MS-B86bl predicts that AlGaMg (space group I4mm) has an average volume per atom of 18.6 Å³ per atom.
WC gives RhYLi2O4 (space group P2/m) (remark: doubtful) a harmonic average of the effective mass of holes over crystal directions of 2.541 m0.
r²SCAN predicts that Ga2AlN2As (space group P3m1) has a formation energy from the elements of -0.50 eV/atom.
r²SCAN gives lithia (space group P42/mnm) (under biaxial strain of -3.6% in the (110) plane, other dimensions fixed) a calculated bandgap energy of 4.07 eV. In the lab, unstrained Li2O (Fm-3m) shows a band gap of 8.0 eV.
vdW-DF-cx predicts that TiTlAg3S4 (space group P-43m) has a harmonic average of the effective mass of holes over crystal directions of 0.701 m0.
r2SCANh+SOC predicts that Pb2SeS (space group C2/m) has a calculated minimum vertical band gap of 0.451 eV. As measured, PbS0.5Se0.5 (alloy, Fm-3m) has a band gap of 0.33 eV (300 K).
PBE0 gives sodium metaaluminate (space group P63/mmc) (lattice parameters set to AgAlO2 values) a calculated minimum vertical band gap of 3.992 eV.
GGA-PBEsol predicts that osbornite (titanium mononitride) has a mean density of states in a window of roughly ±0.2 eV centred on EF of 0.404 states/eV per atom and an avg. Fermi velocity vF of 7.266 10⁵ m/s.
r²SCAN gives Ga3PAs2 (space group Imm2) a compression modulus of 78 GPa.
GGA-PBEsol predicts that Fe2CoGe (space group P4/mmm) has a lowest optical phonon frequency at Γ (imaginary shown as negative) of 154.6 cm^-1.
DD-r2SCANH gives IrHfLiGe (space group F-43m) (lattice parameters set to LiHfIrSi values) a calculated bandgap energy of 2.11 eV.
r2SCAN+D3(BJ)-ATM gives MgBeZn2Se4 (space group P3m1) a formation energy from the elements of -0.96 eV/atom.